Simulation summary

Within PBE, Hf3TiC2N2 (#99) is found to have a ΔH_f of -1.33 eV per atom.
ZnInGaTe4 (#82) was studied in LDA, where its hole eff. mass (directional harmonic avg.) equals 0.169 m_0.
A sheet of Janus SnSSe (P3m1) (5 layers) was studied in PBE+D3(BJ) (remark: doubtful), where its ionization potential (IP) equals 6.35 eV.
The (001) surface of rock-salt HfN (Fm-3m) (6.7 Å film) was studied in BLYP, where its electronic density of states near the Fermi level (within about 0.2 eV) equals 0.306 states/eV per atom.
Within r²SCAN, Cd2Zn4S3Te3 (#8) is found to have a ΔH_f of -0.68 eV per atom.
Within PBE, a neutral Hf vacancy (V_Hf) in CuHf2Sb3 (#115) (24-atom cell) is found to have an electronic density of states near the Fermi level (within about 0.4 eV) of 0.548 states/eV per atom.
Zn replacing Al (Zn_Al) (site 2 of 5) in Ti4CoAl7 (#47) (14.3% Zn) was studied in PBEsol (remark: not the ground state), where its electronic density of states near the Fermi level (within about 0.4 eV) equals 0.683 states/eV per atom, its spin polarisation in the vicinity of the Fermi level equals -8.46 %, its net spin magnetic moment per cell equals 1.161 Bohr magnetons and its maximum spin magnetic moment on a single atom equals 0.919 Bohr magnetons.
Within HSEsol, a (10-10)-cut slab of TiS (about 8 Å thick, with Te for the outermost S) (remark: doubtful: this k-mesh is coarse for a metal) is found to have a WF of 4.05 eV.
Within MACE-MPA-0 (machine-learned potential), Ni2Cu5 (#12) is found to have a lowest q = 0 optical phonon frequency ν_opt (minus sign if imaginary) of 126.1 cm⁻¹.
the PdNiGe2 (100) surface (#31) (3.5 Å film) was studied in PBEsol, where its WF equals 4.87 eV.
The (10-10) surface of delafossite CuInO2 (R-3m) (4.8 Å film) was studied in PBEsol, where its WF equals 5.38 eV.
Within PBEsol, neutral interstitial O (O_i) in β-Si3N4 (28-atom cell) is found to have a largest atomic shift in the host crystal of 0.175 Å.
the SnSi3 (100) surface (#10) (17.1 Å film, hydrogen-capped) was studied in LDA, where its conduction band minimum below the vacuum level equals 4.19 eV.
Within r²SCAN+D3(BJ), an ultrathin sheet of 3R-MoS2 (3 layers) (remark: doubtful) is found to have an ionization potential (IP) of 5.56 eV. As measured, MoS2 (2H monolayer, P63/mmc) has an ionisation energy of 6.02 eV (monolayer, UPS).
TaNb2VP4 (#8) was studied in PBEsol, where its mass density equals 7.549 g/cc, its avg. NN distance r_NN equals 2.447 Å, its unit-cell edge length a equals 11.57 Å, its lattice constant b equals 3.290 Å, its lattice parameter c equals 6.525 Å and its β (conventional cell) equals 106.3 degrees.
Within r²SCAN, the WTiC2 (10-10) surface (#166) (4.4 Å film) is found to have an electronic density of states near the Fermi level (within about 0.2 eV) of 0.382 states/eV per atom.
FeCoB (Ima2) was studied in PBE, where its electronic density of states near the Fermi level (within about 0.2 eV) equals 0.640 states/eV per atom, its spin polarisation in the vicinity of the Fermi level equals -18.96 % and its maximum spin magnetic moment on a single atom equals 2.053 Bohr magnetons.
Within r²SCAN, a neutral Sb-on-Co antisite in costibite CoSbS (Pmn21) (24-atom cell) is found to have an electronic density of states near the Fermi level (within about 0.4 eV) of 0.302 states/eV per atom.
Within PBE, the CdAs (001) surface (#61) (4.1 Å film) is found to have a conduction band minimum below the vacuum level of 3.49 eV.
the C16 Zr2Ni (101) surface (#140) (10.2 Å film) was studied in PBE, where its electronic density of states near the Fermi level (within about 0.2 eV) equals 1.196 states/eV per atom.
Ta3AlSi2C5 (#8) was studied in revTPSS (remark: doubtful: it includes the strain energy of another functional's geometry), where its ΔH_f equals -0.04 eV per atom.
Ga substituting for W (site 1 of 2) in TaW2MoS8 (Pmm2) (1 in 4) was studied in PBE+D3(BJ), where its unit-cell edge length a equals 3.247 Å, its lattice constant b equals 12.02 Å, its lattice parameter c equals 5.540 Å, its average distance from the dopant site to its 6 nearest neighbors equals 2.477 Å and its relative change in volume per atom equals 2.082 %.
Within PBEsol, Cu replacing Al (Cu_Al) in MnAl (#221) (1 in 16) is found to have an electronic density of states near the Fermi level (within about 0.4 eV) of 0.889 states/eV per atom, a spin polarisation in the vicinity of the Fermi level of -68.20 %, a net spin magnetic moment per cell of 31.26 Bohr magnetons and a maximum spin magnetic moment on a single atom of 2.074 Bohr magnetons.
In (#229) was studied in optB88-vdW, where its mean atomic volume equals 28.4 Å³/atom. Experiment gives In (I4/mmm) a volume of 25.49 Å³/atom (diffraction).
Within PBE+D3(BJ), In replacing Nb (In_Nb) in TaNbSe2Te2 (#187) (11.1% In) is found to have a unit-cell edge length a of 3.534 Å, a lattice parameter c of 13.04 Å, an average distance from the dopant site to its 6 nearest neighbors of 2.772 Å and a relative change in volume per atom of 0.959 %.
Within MACE-MPA-0 (machine-learned potential), BaCdO2 (P4/mmm) is found to have an elastic Debye temperature θ_D of 293.2 K.
the MgSiN2 (11-20) surface (#156) (9.3 Å film) was studied in HSE06@PBE, where its computed band gap equals 3.00 eV. In experiments on bulk MgSiN2 (wurtzite-type superstructure, orthorhombic, Pna21), the band gap is 5.6 eV (powder, X-ray absorption and emission spectroscopy).
GeSiO4 (#14) was studied in HSE06@PBE, where its computed lowest direct bandgap equals 4.558 eV.
A neutral Si vacancy (V_Si) (next to 1 Mo, 1 Nb, 5 Si and 3 W) in NbWMoSi6 (#42) (27-atom cell, from the pure elements) was studied in PET-OMat-S (machine-learned potential), where its E_form equals 2.66 eV.
Within PBEsol, an ultrathin sheet of SnGeSSe3 (remark: doubtful) is found to have an ionization potential (IP) of 5.80 eV.
Ta2O5 (#59) was studied in r²SCAN, where its unit-cell edge length a equals 3.844 Å, its lattice constant b equals 13.04 Å, its lattice parameter c equals 3.874 Å, its mass density equals 7.557 g/cc, its avg. NN distance r_NN equals 1.916 Å and its minimum nearest-neighbour distance equals 1.882 Å. Experiment gives Ta2O5 (phase not stated) a density of 7.93 g/cm³ (298 K).
A neutral S-on-Se antisite in Ge2SSe (Pmn21) (under +2.4% of biaxial strain in the (010) plane (on the ordered crystal's own axes), 32-atom cell) was studied in rev-vdW-DF2, where its average outward displacement of the defect's nearest neighbors equals -0.090 Å and its largest atomic shift in the host crystal equals 0.102 Å.